When HfZrCO in P3m1 is calculated with SevenNet-l3i5 (machine-learned potential) (remark: without LO-TO splitting), the ω_max(Γ) is 651 cm⁻¹.
When cubic ordered Ta0.5Nb0.5Al in #225 (in the TaNbMo2 lattice) is calculated with PET-OMat-S (machine-learned potential) (remark: without LO-TO splitting), the ω_max(Γ) is 289 cm⁻¹.
When tetragonal ordered Sc0.5Ga0.5N in #115 is calculated with PBEsol (remark: without LO-TO splitting), the ω_max(Γ) is 642 cm⁻¹.
We ran PBEsol on inverse perovskite Lu3InN (remark: without LO-TO splitting) and found that its ω_max(Γ) is 448 cm⁻¹.
We ran PBEsol on cubic TiNiSi in #216 (pressure: 5 GPa) (remark: without LO-TO splitting) and found that its ω_max(Γ) is 361 cm⁻¹.
We ran PET-OMAD-S (machine-learned potential) on B1 lanthanum monotelluride (remark: without LO-TO splitting) and found that its ω_max(Γ) is 145 cm⁻¹.
When cubic LiRuGa2 in #225 is calculated with PET-OMAD-S (machine-learned potential) (remark: without LO-TO splitting), the ω_max(Γ) is 396 cm⁻¹.
When CdCS3 in R-3c is calculated with PBEsol (remark: without LO-TO splitting), the ω_max(Γ) is 907 cm⁻¹.
We ran PBEsol on zincite (zinc monoxide) (pressure: 8 GPa) (remark: without LO-TO splitting) and found that its ω_max(Γ) is 569 cm⁻¹. When ZnO (P63mc) at ambient pressure is measured, the highest zone-centre phonon is 551.7 cm⁻¹ (single crystal, 10 K, inelastic neutron scattering).
We ran PET-OMAD-S (machine-learned potential) on ZB gallium monoarsenide (pressure: 6 GPa) (remark: without LO-TO splitting) and found that its ω_max(Γ) is 285 cm⁻¹. Experimentally, GaAs (F-43m) at ambient pressure has a highest zone-centre phonon of 269 cm⁻¹ (far-infrared ellipsometry).
When hexagonal dipalladium silicide is calculated with PBEsol (remark: without LO-TO splitting), the ω_max(Γ) is 370 cm⁻¹.
We ran rSCAN on rock-salt RbBr in Fm-3m (at 3 GPa) (remark: without LO-TO splitting) and found that its ω_max(Γ) is 121 cm⁻¹. Experiment gives RbBr (Fm-3m) a highest zone-centre phonon of 88 cm⁻¹ (film, far-infrared transmission).
When tetragonal GeSi5 in #119 is calculated with PET-OMAD-S (machine-learned potential) (remark: without LO-TO splitting), the ω_max(Γ) is 492 cm⁻¹.
When tetragonal SrCd2Ge2 in #139 is calculated with PET-OMAD-S (machine-learned potential) (remark: without LO-TO splitting), the ω_max(Γ) is 216 cm⁻¹.
We ran PET-OMAD-S (machine-learned potential) on tetragonal Ge3C in #115 (remark: without LO-TO splitting) and found that its ω_max(Γ) is 566 cm⁻¹.
When B1 sodium hydride is calculated with PBEsol (remark: without LO-TO splitting), the ω_max(Γ) is 527 cm⁻¹. In the lab, NaH (Fm-3m) shows a highest zone-centre phonon of 500.3 cm⁻¹ (powder, zone-centre TO phonon).
We ran PET-OMAD-S (machine-learned potential) on MgZnO2 in R-3m (-1.6% uniaxial strain along [1-100]) (remark: without LO-TO splitting) and found that its ω_max(Γ) is 539 cm⁻¹.
We ran r2SCAN on NiCuAl3 in P3m1 (remark: without LO-TO splitting) and found that its ω_max(Γ) is 391 cm⁻¹.
When hexagonal Ru3Pt in #187 is calculated with PBEsol (remark: without LO-TO splitting), the ω_max(Γ) is 288 cm⁻¹.
We ran PBEsol on tetragonal Hg2ZnTe3 in #119 (remark: without LO-TO splitting) and found that its ω_max(Γ) is 169 cm⁻¹.
When tetragonal LuBi2O4Br in #123 is calculated with PBEsol (remark: without LO-TO splitting), the ω_max(Γ) is 537 cm⁻¹.
We ran PBEsol on Si2N in P42/mnm (remark: without LO-TO splitting) and found that its ω_max(Γ) is 1193 cm⁻¹.
When cubic antiperovskite Ca3NSb is calculated with PET-OMAD-S (machine-learned potential) (remark: without LO-TO splitting), the ω_max(Γ) is 325 cm⁻¹.
We ran PBEsol on tetragonal TaSiC2 in #115 (remark: without LO-TO splitting) and found that its ω_max(Γ) is 802 cm⁻¹.